Simulation summary

fcc Co by LDA => magnetic moment per atom 1.55 μB per atom [experiment: saturation moment per atom = 1.7 μB (close-packed cubic)]
Hf2SiGe3N8 in Cm by PBEsol => lattice parameter a 10.28 angstrom, unit-cell edge length b 5.948 angstrom, c-axis lattice parameter 6.022 angstrom, volumetric mass density 7.815 g/cm^3, mean nearest-neighbor separation 1.935 angstrom, conventional unit-cell parameter β 124.4 degrees
CdHgSe2 in R3m, on the lattice of CdHgS2 by PBEsol => mean nearest-neighbor separation 2.529 angstrom, Se-site bond length averaged over the 4 nearest neighbours 2.536 angstrom
Na$_3$V$_3$O$_8$ (sodium vanadium oxide) in #164 by r2SCAN => largest local magnetic moment (spin contribution) 1.690 μB
cubic ZnS by GW (G0W0@LDA) => calculated direct band gap 3.152 eV [experiment: band gap = 3.7 eV (zinc blende)]
Sr$_6$N$_2$BiAs in #225, on the lattice of Sr6N2BiSb by r2SCAN => polycrystalline shear modulus in the Voigt-Reuss-Hill approximation 38.94 GPa, polycrystalline Young's modulus (Hill) 90.42 GPa, C$_{11}$ 100.3 GPa, C$_{12}$ 16.55 GPa, C$_{44}$ 37.11 GPa
CdSnGe2O7 in C2, -1.6% biaxial strain in the (001) plane by PBEsol => m$_h$* (harmonic average over directions) 2.391 m_0, ΔE vs. the undeformed cell 3.449 meV/atom, ⟨σ$_∥$⟩ (tension positive) -2.537 GPa
Zn$_5$S$_2$SeTe$_2$ in #21 by PBE => volumetric mass density 4.941 g/cm^3, mean nearest-neighbor separation 2.479 angstrom, lattice parameter a 5.822 angstrom, unit-cell edge length b 28.77 angstrom, c-axis lattice parameter 5.822 angstrom
GaInN$_2$ (gallium indium nitride) in #166 by PBEsol => calculated electronic band gap 0.51 eV [experiment: In0.5Ga0.5N (alloy, wurtzite, P63mc): band gap = 1.75 eV (film, 295 K, optical absorption)]
PbGeO3 in Cm, +1% uniaxial strain along [100] by PBEsol (remark: doubtful: the gap is so narrow that the bands may be crossed or inverted) => calculated direct band gap 0.653 eV
Ta$_2$AsP in #44, +0.5% uniaxial strain along [010] by r2SCAN+rVV10 => electronic DOS in a window of about ±0.2 eV centered on the Fermi energy 0.129 states/eV per atom
W$_3$MoSe$_8$ (tungsten molybdenum selenide) in #187 by PBEsol (remark: doubtful: it includes the strain energy of another functional's geometry) => formation energy per atom -0.61 eV atom⁻¹
PbBi$_2$Te$_4$ (lead bismuth telluride) in #119, at 3 GPa by PBE => volume 34.5 Å3/atom
NaCa$_2$LaTi$_4$O$_{12}$ in #111, +1.6% biaxial strain in the (100) plane by rev-vdW-DF2 => m$_h$* (harmonic average over directions) 1.890 m_0
NbMo4 in I4/mmm by r2SCAN (remark: doubtful) => electronic DOS in a window of about ±0.2 eV centered on the Fermi energy 0.757 states/eV per atom
YTaAg$_3$Ga$_3$ intermetallic in #115, +1.5% biaxial strain in the (110) plane by PBEsol => ΔE vs. the undeformed cell 4.058 meV/atom, ⟨σ$_∥$⟩ (tension positive) 2.412 GPa
Si$_3$C$_5$, two-dimensional structure by PBEsol (remark: doubtful) => electron affinity (EA) 4.31 eV
LuAl3O6 in R3 by r2SCAN => CBM effective mass 0.42 m_0
rock-salt AgCl by PBE => static dielectric constant 15.2 [experiment: static permittivity = 12.3 (rock salt (B1), at 1 MHz)]
TaW$_3$S$_7$Se in #156, -1.5% biaxial strain in the (0001) plane by rev-vdW-DF2 => electronic DOS in a window of about ±0.4 eV centered on the Fermi energy 0.181 states/eV per atom, ΔE vs. the undeformed cell 7.494 meV/atom, ⟨σ$_∥$⟩ (tension positive) -4.399 GPa
Si$_5$Ge$_3$Sn$_2$ in #160, +2.4% uniaxial strain along [0001], other dimensions held by LDA => electronic DOS in a window of about ±0.2 eV centered on the Fermi energy 0.044 states/eV per atom, ΔE vs. the undeformed cell 6.352 meV/atom, tension-positive uniaxial stress 3.656 GPa
Te in #221, -3% uniaxial strain along [110] by PET-OMat-S (machine-learned potential) => volume 32.6 Å3/atom [experiment: unstrained Te (P3121): volume = 34.00 Å³/atom (diffraction)]
AgCuS (silver copper sulfide) in #62, +1% uniaxial strain along [010] by WC => m$_h$* (harmonic average over directions) 0.696 m_0
LaW$_2$MnO$_8$ (lanthanum tungsten manganese oxide) in #2 by PBE+U => magnetic moment per atom 0.33 μB per atom